With DFT (r2SCAN), we obtain for orthorhombic Al<sub>8</sub>AsPSb<sub>6</sub> [Amm2, #38] (remark: doubtful) a hole effective mass (harmonic mean over directions) of 0.338 m₀.
With DFT (PBE), we obtain for GeWO5 [I4mm] (remark: doubtful) a hole effective mass (harmonic mean over directions) of 1.470 m₀.
Calculations on delta-GaSe [P63mc] (+0.5% uniaxial strain along [11-20]) with rev-vdW-DF2 yield a hole effective mass (harmonic mean over directions) of 0.184 m₀, an E<sub>strained</sub> − E<sub>unstrained</sub> of 0.131 meV/atom and a σ (uniaxial, tension positive) of 0.414 GPa. In experiments on GaSe (P63mc), the hole mass is 1.17 m_e (film, 3 layers, in the basal plane, room-temperature ARPES).
Calculations on R-MnO<sub>2</sub> ((001) in-plane biaxial strain of +3%, no out-of-plane cell relaxation) with DFT (PBE) yield a hole effective mass (harmonic mean over directions) of 2.285 m₀, a highest spin magnetic moment among all atomic sites of 2.665 μ_B, an E<sub>strained</sub> − E<sub>unstrained</sub> of 22.86 meV/atom and a half-trace of the in-plane stress tensor (compression negative) of 11.77 GPa. As measured, unstrained MnO2 (rutile, P42/mnm) has an ordered moment of 2.34 μB (for Mn, neutron scattering).
Calculations on monoclinic AlGa<sub>3</sub>In<sub>2</sub>N<sub>6</sub> [Cm, #8] ((001) in-plane biaxial strain of +3%, no out-of-plane cell relaxation) with DFT-LDA yield a hole effective mass (harmonic mean over directions) of 0.296 m₀.
With DFT (PBE), we obtain for monoclinic GeO<sub>6</sub>Si<sub>2</sub> [C2, #5] (-1% (001) biaxial strain) (remark: doubtful) a hole effective mass (harmonic mean over directions) of 3.617 m₀.
With DFT (PBEsol), we obtain for Ga5AlN6 [Pm] a hole effective mass (harmonic mean over directions) of 0.413 m₀.
With mBJ, we obtain for trigonal MgS<sub>2</sub>SeZn<sub>2</sub> [P3m1, #156] a hole effective mass (harmonic mean over directions) of 0.522 m₀.
With vdW-DF2, we obtain for hexagonal BiGaO<sub>3</sub> [P6<sub>3</sub>/mmc, #194] a hole effective mass (harmonic mean over directions) of 1.469 m₀, an isotropic shear modulus μ (Hill approximation) of 36.88 GPa, a modulus of elasticity (Hill average) of 100.1 GPa, an elastic tensor component C<sub>11</sub> of 138.7 GPa and an elastic tensor component C<sub>12</sub> of 94.41 GPa.
With revPBE, we obtain for beta-N<sub>4</sub>Si<sub>3</sub> (under uniaxial strain of +3.6% in the [1-100] direction) a hole effective mass (harmonic mean over directions) of 1.108 m₀.
With DFT (PBE), we obtain for rhombohedral ClCu<sub>3</sub>S<sub>3</sub>Te [R3m, #160] (remark: doubtful) a hole effective mass (harmonic mean over directions) of 0.963 m₀.
With DFT (PBEsol), we obtain for orthorhombic N<sub>5</sub>Sb<sub>3</sub> [Cmcm, #63] (under uniaxial strain of -1.2% in the [001] direction) (remark: doubtful) a hole effective mass (harmonic mean over directions) of 0.784 m₀.
Calculations on molysite (Cl<sub>3</sub>Fe) with r2SCAN+rVV10 (remark: doubtful) yield a hole effective mass (harmonic mean over directions) of 2.216 m₀.
Calculations on HgZn3S2Se2 [Amm2] (-1% biaxial strain in the (010) plane) with DFT (PBEsol) yield a hole effective mass (harmonic mean over directions) of 0.195 m₀, an E<sub>strained</sub> − E<sub>unstrained</sub> of 1.896 meV/atom and a half-trace of the in-plane stress tensor (compression negative) of -1.166 GPa.
With DFT (PBEsol), we obtain for a two-dimensional (2D) nanosheet of As<sub>4</sub>S<sub>3</sub>Se<sub>3</sub> (uniaxial strain ε<sub>xx</sub> = +4%, x ∥ shortest lattice vector) a hole effective mass (harmonic mean over directions) of 0.658 m₀, an E<sub>strained</sub> − E<sub>unstrained</sub> of 1.783 meV/atom and a uniaxial membrane stress (negative in compression) of 0.299 N/m.
With r2SCAN+D3(BJ)-ATM, we obtain for monoclinic GeIn<sub>2</sub>O<sub>7</sub>Si [Cm, #8] (remark: doubtful) a hole effective mass (harmonic mean over directions) of 2.318 m₀.
With DFT-LDA, we obtain for monoclinic GeN<sub>4</sub>Si<sub>2</sub> [Cc, #9] (-2.25% (001) biaxial strain) (remark: doubtful) a hole effective mass (harmonic mean over directions) of 1.269 m₀.
With DFT (PBEsol), we obtain for monoclinic In<sub>3</sub>Na<sub>5</sub>O<sub>4</sub> [Pm, #6] (remark: doubtful: the gap is so narrow that the bands may be inverted) a hole effective mass (harmonic mean over directions) of 0.534 m₀.
With PBEsol+D3(BJ), we obtain for monoclinic Al<sub>3</sub>As<sub>2</sub>Sb [Cm, #8] a hole effective mass (harmonic mean over directions) of 0.199 m₀.
Calculations on orthorhombic AlB<sub>2</sub>GaN<sub>4</sub> [Amm2, #38] (under uniaxial strain of -2% in the [001] direction) with DFT-LDA yield a hole effective mass (harmonic mean over directions) of 0.627 m₀.
With GFN1-xTB (tight binding), we obtain for 24R-CSi (under uniaxial strain of +1.5% in the [11-20] direction) a hole effective mass (harmonic mean over directions) of 0.844 m₀. In experiments on unstrained CSi (6H, P63mc), the hole mass is 1 m_e.
With GLLB-SC, we obtain for K2NaAlF6 [Fm-3m] (-0.75% biaxial strain in the (111) plane) (remark: doubtful) a hole effective mass (harmonic mean over directions) of 5.705 m₀.
With DFT (r2SCAN), we obtain for hexagonal BN (+2.4% (0001) biaxial strain) (remark: doubtful) a hole effective mass (harmonic mean over directions) of 1.011 m₀.
With DFT (PBEsol), we obtain for monoclinic Al<sub>3</sub>InN<sub>4</sub> [Pm, #6] (+4.5% (001) biaxial strain) a hole effective mass (harmonic mean over directions) of 2.797 m₀.
With DFT (r2SCAN), we obtain for monoclinic GeO<sub>8</sub>Si<sub>3</sub> [C2/m, #12] a hole effective mass (harmonic mean over directions) of 1.259 m₀.
Calculations on HfSSe [C2/m] with RPBE yield a hole effective mass (harmonic mean over directions) of 0.291 m₀.
Calculations on orthorhombic AlB<sub>3</sub>N<sub>4</sub> [Imm2, #44] (external pressure of 6 GPa) with r2SCAN+D3(BJ) (remark: doubtful) yield a hole effective mass (harmonic mean over directions) of 1.143 m₀.
With WC, we obtain for tetragonal O<sub>5</sub>WZr [I4mm, #107] (remark: doubtful) a hole effective mass (harmonic mean over directions) of 1.492 m₀.
Calculations on rhombohedral BrCl<sub>4</sub>Na<sub>5</sub> [R-3m, #166] ((0001) in-plane biaxial strain of +2.4%, no out-of-plane cell relaxation) with DFT (PBEsol) yield a hole effective mass (harmonic mean over directions) of 1.281 m₀, an E<sub>strained</sub> − E<sub>unstrained</sub> of 3.256 meV/atom and a half-trace of the in-plane stress tensor (compression negative) of 1.257 GPa.
Calculations on Mg3Hf2O7 [Cmc21] (+3% biaxial strain in the (001) plane) with DFT (r2SCAN) yield a hole effective mass (harmonic mean over directions) of 0.930 m₀, an E<sub>strained</sub> − E<sub>unstrained</sub> of 17.36 meV/atom and a half-trace of the in-plane stress tensor (compression negative) of 8.101 GPa.
Calculations on rhombohedral Al<sub>6</sub>GaN<sub>7</sub> [R3m, #160] (+3% (0001) biaxial strain) with DFT-LDA yield a hole effective mass (harmonic mean over directions) of 0.954 m₀.
Calculations on Cd4Se2STe [Pmm2] (+1.5% uniaxial strain along [100]) with DFT (r2SCAN) (remark: doubtful) yield a hole effective mass (harmonic mean over directions) of 0.259 m₀.